{"compound": "calcium nitride Ca₂N", "space_group": "R3̄m", "system": "(112̄0) slab, 5.3 Å thick film", "method": "WC", "WF [eV]": 2.41, "lab value": "Ca2N (R-3m): work function 3.5 eV (photoemission)"}
{"compound": "Si5GeC2", "space_group": "P-42m", "method": "GGA-PBEsol", "volumetric mass density [g/cm3]": 3.341, "average nearest-neighbor distance [Å]": 2.055, "unit cell dimension a [Å]": 4.829, "c lattice constant [Å]": 5.053, "average nearest-neighbor distance around Ge (CN = 4) [Å]": 2.311, "average nearest-neighbor distance around C (CN = 4) [Å]": 1.976}
{"compound": "tungsten nitride WN", "space_group": "P6₃mc", "system": "(101̄0) slab, 7.6 Å thick film", "method": "GGA-PBE", "WF [eV]": 4.34, "lab value": "WN (phase not stated): work function 5 eV"}
{"compound": "NbPt2", "space_group": "Immm", "system": "(001) surface, 4.2 Å film", "method": "RPBE", "density of states within about 0.2 eV of the Fermi energy [states/eV per atom]": 1.029}
{"compound": "TiCl3", "system": "Pb substituting for Ti in a sheet, 25% Pb", "method": "DFT-LDA", "WF [eV]": 5.56}
{"compound": "ordered In₀.₅Ga₀.₅O", "space_group": "P3m1", "system": "2D slab, 3 layers thick", "method": "DFT-LDA", "remark": "doubtful", "WF [eV]": 4.74}
{"compound": "ordered Ga₀.₅Al₀.₅N", "space_group": "P3m1", "system": "tin atom occupying an aluminum lattice site (SnAl) (site 2 of 2), 1 in every 8 substituted", "method": "r²SCAN", "unit cell dimension a [Å]": 3.177, "c lattice constant [Å]": 10.33, "average distance from the dopant site to its 4 nearest neighbors [Å]": 2.107, "volumetric strain based on volume per atom [%]": 3.574}
{"compound": "In4GaAs5", "space_group": "Cm", "system": "Sn substituting for In (site 4 of 4), 1 in 12", "method": "r²SCAN", "unit cell dimension a [Å]": 7.435, "cell parameter along the b axis [Å]": 4.271, "c lattice constant [Å]": 17.61, "average distance from the dopant site to its 4 nearest neighbors [Å]": 2.650, "volumetric strain based on volume per atom [%]": 1.215}
{"compound": "zinc indium telluride ZnIn₂Te₄", "space_group": "I4̄", "system": "neutral indium vacancy (VIn) (site 2 of 2), 35-atom supercell", "method": "r2SCAN0", "theoretical max. energy gap near EF [eV]": 1.945, "theoretical energy of the lowest unoccupied state relative to the highest occupied state [eV]": 1.945, "total spin moment per cell [μB]": 1, "largest atomic spin magnetic moment [μB]": 0.291, "lab value": "undoped ZnIn2Te4 (I-4): band gap 1.4 eV (roughly, a direct gap, at an unstated temperature, by optical absorption)"}
{"compound": "scheelite-type HfGeO₄", "system": "niobium atom occupying a hafnium lattice site (NbHf), 1 in every 4 substituted", "method": "r²SCAN", "substitution energy E_sub [eV]": 3.57}
{"compound": "wurtzite MgS", "space_group": "P63mc", "system": "neutral Mg vacancy, 36-atom cell", "method": "GGA-PBEsol", "total spin moment per cell [μB]": 2, "largest atomic spin magnetic moment [μB]": 0.260}
{"compound": "rhombohedral TiBaO₃", "system": "rubidium atom occupying a barium lattice site (RbBa), -1.6% biaxial strain in the (0001) plane, 1/7 doping", "method": "vdW-DF-cx", "remark": "doubtful: it includes the strain energy of another functional's geometry", "substitution energy E_sub [eV]": 4.77}
{"compound": "Zn₂Mg₂STe₃", "space_group": "Cm", "method": "PET-OMAD-S (machine-learned potential)", "bulk modulus B0 [GPa]": 45}
{"compound": "Pb4Te3Se", "space_group": "Pm-3m", "method": "GGA-PBEsol", "formation energy [eV atom⁻¹]": -0.39}
{"compound": "NiPtGeSi", "space_group": "Pmn2₁", "system": "(100) slab, 7.1 Å thick film", "method": "GGA-PBE", "remark": "doubtful: it includes the strain energy of another functional's geometry", "surface energy [J/m^2]": 1.42}
{"compound": "BiSbTe₂", "space_group": "P3m1", "system": "indium atom occupying an antimony lattice site (InSb) (site 3 of 3), 1 in every 9 substituted", "method": "GGA-PBE", "remark": "doubtful: it includes the strain energy of another functional's geometry", "substitution energy E_sub [eV]": 0.37}